Calculated properties

1. K$_2$MoSe$_4$ [P2$_1$/m]: r2SCAN+rVV10 volume 30.6 Å³/atom
2. LiRu$_3$Al$_4$ [P4/mmm]: r2SCAN meta-GGA phonon-limited resistivity at 300 K 15.5 μΩ cm
3. NaCuCo2O4 [P-3m1], temperature: 300: Boltzmann equation in PET-MAD (on a structure that the potential relaxed and DFT didn't) free path beyond which half of the heat is carried at 300 K by the Boltzmann equation in a learned potential 65.0 nm
4. Na2Al2Sb2O7 [P-3m1]: r2SCAN+rVV10 formation energy -2.28 eV/atom
5. Bi$_2$InS$_4$Cl [C2/m]: r2SCAN+rVV10 hole mass in the heaviest direction 6.06 mₑ, holes' distance to the next band at their edge 0.27 eV, electrons' least distance to the next band, among the states near their edge 0.23 eV, holes' least distance to the next band, among the states near their edge 0.06 eV, mean hole mass within the layers 1.50 mₑ
6. K$_4$HgAs$_2$ [R$\bar{3}$m]: r2SCAN+rVV10 with independent particles and r2SCAN+rVV10's gap electronic permittivity by independent particles 5.98, spread of the onset of absorption between polarisations 0.13 eV
7. FeB-type YNi: DFT (PBEsol) resistivity at 300 K of a square wire 8 nm wide 40.8 μΩ cm
8. Ti$_2$TaMo$_4$ [R$\bar{3}$m]: r2SCAN meta-GGA formation energy -0.15 eV/atom
9. LaNi$_2$P$_2$ [I4/mmm]: r2SCAN+rVV10 volume 15.3 Å³/atom; vs experimental value: volume = 15.47 Å³/atom (diffraction)
10. ScV$_2$Ga$_4$ [I4/mmm]: r2SCAN meta-GGA density 6.45 g/cm³, energy above competing phases -66 meV/atom, cohesive energy 4.04 eV/atom, states at Fermi level 0.42 per eV per atom
11. CdCl$_2$ (cadmium dichloride) [R$\bar{3}$m]: HSE06+D3 computed band gap 4.92 eV; vs experimental value: band gap = 6.4 eV (single crystal, near-normal-incidence reflectance)
12. BaIrSn$_3$ [I4mm]: r2SCAN meta-GGA density 8.54 g/cm³, energy above competing phases -38 meV/atom, cohesive energy 4.37 eV/atom, states at Fermi level 0.34 per eV per atom
13. Na$_2$MgSnTe$_4$ [I$\bar{4}$]: r2SCAN+rVV10 density 4.03 g/cm³, energy above competing phases 36 meV/atom, cohesive energy 2.92 eV/atom
14. VO$_2$F (vanadium dioxide fluoride) [Pna2$_1$]: r2SCAN meta-GGA formation energy -2.64 eV/atom
15. BaPt$_3$Ge [P4mm]: r2SCAN meta-GGA density 12.97 g/cm³, energy above competing phases -14 meV/atom, cohesive energy 5.36 eV/atom, states at Fermi level 0.20 per eV per atom
16. LiCu$_4$Br$_5$ [Imm2]: r2SCAN meta-GGA volume 23.0 Å³/atom
17. Na$_{11}$Te$_4$F$_3$ [I4mm]: r2SCAN meta-GGA density 3.36 g/cm³, energy above competing phases 46 meV/atom, cohesive energy 3.00 eV/atom
18. CsIF [I4/mmm]: r2SCAN meta-GGA electronic permittivity by r2SCAN 3.06
19. Li$_2$BiInS$_4$ [C2/c]: r2SCAN meta-GGA volume 20.5 Å³/atom
20. MnPS$_3$ (manganese thiophosphate) [C2/m]: r2SCAN+rVV10 hole mass in the heaviest direction 8.48 mₑ, holes' distance to the next band at their edge 0.24 eV, electrons' least distance to the next band, among the states near their edge 0.53 eV, holes' least distance to the next band, among the states near their edge 0.12 eV
21. Li$_4$ZnSb$_2$ [R3m]: r2SCAN+rVV10 computed band gap 0.68 eV
22. Sr$_4$Al$_6$O$_{12}$Te [I$\bar{4}$3m]: HSE06 hybrid DFT computed least direct gap 3.76 eV
23. Cs$_2$HI$_3$Cl$_2$ [C2/m]: r2SCAN meta-GGA volume 40.8 Å³/atom
24. Rb$_3$Ta$_2$NCl$_{10}$ [I4/mmm]: r2SCAN+rVV10 net magnetic moment 0.00 μB/atom
25. BaSn2Bi [P4/mmm]: r2SCAN meta-GGA density 7.59 g/cm³, energy above competing phases 161 meV/atom, cohesive energy 3.11 eV/atom, states at Fermi level 0.66 per eV per atom
26. Se$_2$Cl$_2$ (selenium(I) chloride) [P2$_1$/c]: r2SCAN+D4 density 3.19 g/cm³, energy above competing phases 34 meV/atom
27. Hf$_2$Ge$_2$Te$_5$Se [P3m1]: r2SCAN+rVV10 formation energy -0.67 eV/atom
28. double perovskite cesium sodium iron chloride: DFT-LDA depth of absorption at 30.4 nm by TDDFT 97.1 nm, depth of absorption at 58.4 nm by TDDFT 10.3 nm, reflectance at 30.4 nm by TDDFT 0.34 %, reflectance at 58.4 nm by TDDFT 12.2 %, depth of absorption at 30.4 nm over that at 58.4 nm 9.4
29. Li3GaF6 [R3]: DFT (PBEsol) (remark: without LO-TO splitting) highest zone-center phonon frequency 521 cm-1
30. Mg$_6$V$_4$O$_{13}$(AsO$_4$)$_2$ [C2/m]: a learned potential, harmonic, on a structure that the potential relaxed and DFT didn't lowest optical phonon at Γ (negative if imaginary) by a learned potential -97 cm⁻¹, highest phonon at Γ without the LO shift by a learned potential 1012 cm⁻¹, lowest phonon among the waves that double the cell (negative if imaginary) by a learned potential -95 cm⁻¹, most imaginary phonon (negative, or 0 if there is none) by a learned potential -97 cm⁻¹, top of the phonon spectrum by a learned potential 1092 cm⁻¹
31. CsKMo$_2$S$_6$ [P1]: r2SCAN meta-GGA (remark: without LO-TO splitting) highest zone-center phonon frequency 505 cm-1
32. LaGaAl [P$\bar{6}$m2]: r2SCAN meta-GGA formation energy -0.69 eV/atom